compound & symmetry & system & functional & calculated minimum direct energy gap [eV] & lab value \\
\hline
(100) Fr$_4$TlBr$_5$ surface & I4 & 11.3 Å thick layer & hybrid DFT (HSE06) & 4.864 & - \\
Sb2SeTe2 & P2/m & sheet, 1 layer & HSE06+D3 & 1.179 & bulk Sb2SeTe2 (alloy, R-3m): band gap = 0.42 eV (98 K, FTIR) \\
(010) YGe$_2$NbO$_6$ surface & Amm2 & 12.4 Å thick layer & DFT (r2SCAN) & 3.282 & - \\
CdHgS2 & I-42d & - & optB88-vdW & 0.208 & - \\
(001) LaO$_3$ surface & Cmcm & 8.3 Å thick layer & rMS-RPBEl & 1.119 & - \\
(11-20) InB$_3$N$_4$ surface & P3m1 & 4.1 Å thick layer & HSE12s & 1.455 & - \\
(100) LaCuS$_2$ surface & Pnma & 21.5 Å thick layer & hybrid DFT (HSE06) & 2.761 & - \\
(110) La$_2$Pd$_2$O$_5$ surface & P4$_2$/m & 9.4 Å thick layer & HISS & 2.837 & - \\